{"compound": "KZnF3 fluoroperovskite", "system": "-2.4% uniaxial strain along [001], other dimensions held", "method": "GW (G0W0 from PBE)", "computed minimum direct energy gap [eV]": 8.649}
{"compound": "TaSbS5", "space_group": "Pm", "method": "PBE", "remark": "doubtful", "computed energy gap [eV]": 0.34}
{"compound": "Ag2In2SeTe3", "space_group": "C2", "system": "+1.2% biaxial strain in the (001) plane", "method": "PET-MAD-S 1.6+D3(BJ) (machine-learned potential)", "cell volume per atom [Å^3/atom]": 32.0}
{"compound": "VFe3P4O16", "space_group": "Pm", "method": "r²SCAN", "highest spin moment of any atom [μB]": 4.150}
{"compound": "CdAlS2Cl", "space_group": "P2/m", "method": "r2SCAN+D3(BJ)", "cell volume per atom [Å^3/atom]": 22.4}
{"compound": "Pt4GeSi3", "space_group": "Pm", "system": "+2.4% biaxial strain in the (100) plane", "method": "PBE", "maximum distance from Pt to its first-shell neighbors [Å]": 3.125, "strain along the (100) plane normal [%]": -2.224}
{"compound": "In7GaTe4Se4", "space_group": "Pm", "method": "MACE-MPA-0+D3(BJ) (machine-learned potential)", "shear modulus (VRH average) [GPa]": 12.14, "modulus of elasticity (Hill average) [GPa]": 31.11, "Voigt-Reuss-Hill Poisson ratio ν_VRH": 0.281}
{"compound": "ScVZn2", "space_group": "P4/mmm", "method": "LDA", "computed energy gap [eV]": 0.00}
{"compound": "ZrTiSi2", "space_group": "Pmmm", "system": "at 8 GPa", "method": "PBEsol", "cell volume per atom [Å^3/atom]": 15.0}
{"compound": "GaAlAsP", "space_group": "Pmm2", "method": "GW (G0W0 from PBE)", "remark": "doubtful: the result may have an error that comes from the set-up or the analysis", "computed minimum direct energy gap [eV]": 2.057}
{"compound": "alpha-cristobalite GeO2", "method": "MACE-MPA-0 (machine-learned potential)", "relative total energy (P63/mmc phase taken as zero) [meV per atom]": -107.2}
{"compound": "Mo2SeTe3", "space_group": "P-6m2", "system": "-1% biaxial strain in the (0001) plane", "method": "rev-vdW-DF2", "cell length a [Å]": 3.441, "c [Å]": 27.74, "density [g cm⁻³]": 7.633, "average distance from each atom to its closest neighbor [Å]": 2.666, "shortest Mo–neighbor distance in the first coordination shell [Å]": 2.562, "maximum distance from Mo to its first-shell neighbors [Å]": 2.723}
{"compound": "MnPS3", "space_group": "C2/m", "method": "HSE06", "computed energy gap [eV]": 2.92, "measured": "optical gap = 2.94 eV (with localised transitions between d levels at lower energies, at 5 K)"}
{"compound": "GaAl2N3", "space_group": "Cm", "system": "+3% uniaxial strain along [100], other dimensions held", "method": "PBE+D4", "computed energy gap [eV]": 2.91, "measured": "GaAl2N3 (alloy, P63mc): band gap = 4.87 eV (film, optical transmittance and reflectance)"}
{"compound": "Ta2O5", "space_group": "Cmmm", "system": "+0.75% biaxial strain in the (001) plane", "method": "PBE", "lowest Γ-point phonon frequency excluding acoustic modes (imaginary reported as negative) [1/cm]": 14.03, "mean high-frequency relative permittivity": 5.464, "static refractive index n(0) averaged over directions": 2.337, "measured": "unstrained Ta2O5 (phase not stated): electronic permittivity = 4.84 (from refractive index squared), refractive index = 2.24 (single crystal, at 514.5 nm)"}
{"compound": "WMoPt3Al7", "space_group": "P312", "method": "PBE", "mean density of states in a window of roughly ±0.4 eV centred on EF [states/eV per atom]": 0.444}